Calculated properties

According to GFN1-xTB (tight binding), Ge2SiC in No. 187 (remark: doubtful: it relaxed to a cell whose proportions differ from the given one's by over 8%) has a volume of 26.4 Å^3/atom. At the PBEsol level, TaVSi2 in No. 25 shows a volume of 14.3 Å^3/atom. According to PBEsol, tetragonal ZrO2 (under uniaxial strain of +1.5% in the [110] direction) has a volume of 11.2 Å^3/atom. When unstrained ZrO2 (P42/nmc) is measured, the volume is 11.13 Å³/atom (diffraction). At the PBEsol level, Ti6GaAlC2 in P4/mmm shows a volume of 14.1 Å^3/atom. At the LDA level, SnTiS4 in No. 74 shows a volume of 20.4 Å^3/atom. According to PBEsol, Pd4SiGe3 in No. 6 has a volume of 15.5 Å^3/atom. According to CHGNet 0.3.0 (machine-learned potential), hexagonal LaBr3 ((0001) plane strained biaxially by +1.2%) has a volume of 32.8 Å^3/atom. Experimentally, unstrained LaBr3 (P63/m) has a volume of 30.98 Å³/atom (diffraction). At the SevenNet-0 (machine-learned potential) level, MnAgK2F6 in No. 225 shows a volume of 16.3 Å^3/atom. According to MACE-MPA-0 (machine-learned potential), BaSr2Zr3O9 in P-3m1 has a volume of 15.0 Å^3/atom. At the PBE level, hexagonal GdH3O3 shows a volume of 9.2 Å^3/atom. As measured, it has a volume of 9.00 Å³/atom (diffraction). At the r2SCAN level, simple cubic Bi in No. 221 shows a volume of 34.5 Å^3/atom. When Bi (R-3m) is measured, the volume is 34.99 Å³/atom (4 K, diffraction). According to PBEsol, Zr4HfO10 in No. 87 ((001) plane strained biaxially by -0.75%) has a volume of 10.7 Å^3/atom. According to PBE, KAg2PS4 in I-42m has a volume of 23.4 Å^3/atom. When it is measured, the volume is 22.56 Å³/atom (diffraction). At the rVV10 level, SnGeBi4S8 in No. 12 shows a volume of 25.9 Å^3/atom. At the PBEsol level, monoclinic Nb6C5 ((010) plane strained biaxially by +4.5%) shows a volume of 12.7 Å^3/atom. Experiment gives unstrained Nb6C5 (C2/m) a volume of 12.00 Å³/atom (diffraction). At the PBE level, V2Al5Ge5 in Cmcm shows a volume of 16.7 Å^3/atom. Measurements on it find a volume of 16.61 Å³/atom (293 K, diffraction). At the PET-OMat-S (machine-learned potential) level, ZnCdO2 in No. 26 (under uniaxial strain of +1% in the [100] direction) shows a volume of 14.6 Å^3/atom. According to PBEsol, WHf2SiC4 in No. 156 (pressure: 4 GPa) has a volume of 13.2 Å^3/atom. At the PBE level, GaP shows a volume of 21.0 Å^3/atom. In experiments on GaP (F-43m), the volume is 20.24 Å³/atom (diffraction). At the PET-OMat-S (machine-learned potential) level, Hf2GeSn in No. 160 shows a volume of 22.7 Å^3/atom. According to PBE, Ti in No. 191 (under uniaxial strain of +0.5% in the [11-20] direction) has a volume of 17.2 Å^3/atom. Experiment gives unstrained Ti (P63/mmc) a volume of 17.66 Å³/atom (diffraction). At the PBE+D3(BJ) level, W4S5Se3 in No. 6 shows a volume of 18.3 Å^3/atom. At the SCAN level, Ba3ZrTi2O9 in P4mm (+1% biaxial strain in the (001) plane) (remark: doubtful: the cell isn't fully relaxed) shows a volume of 13.6 Å^3/atom. According to Stillinger-Weber (force field), CdHgSTe in No. 160 has a volume of 29.1 Å^3/atom. According to rev-vdW-DF2, B2NSb in C2/m has a volume of 12.9 Å^3/atom. According to MEAM (force field), Co3Cr in No. 166 has a volume of 11.2 Å^3/atom. At the PBE+U level, GdAlPb in Cmcm shows a volume of 25.8 Å^3/atom. At the BLYP level, Cu2InGaO4 in Pnnm (-1% biaxial strain in the (100) plane) shows a volume of 13.4 Å^3/atom. According to PBE, Ti2CO2 in No. 119 (pressure: 3 GPa) has a volume of 12.6 Å^3/atom. At the CHGNet 0.3.0 (machine-learned potential) level, Cd3SSe2 in No. 164 shows a volume of 23.1 Å^3/atom. According to SevenNet-0 (machine-learned potential), Sc2Ca2O5 in No. 46 has a volume of 14.0 Å^3/atom. At the PBE+D3(BJ) level, MoSSe in No. 164 shows a volume of 18.5 Å^3/atom.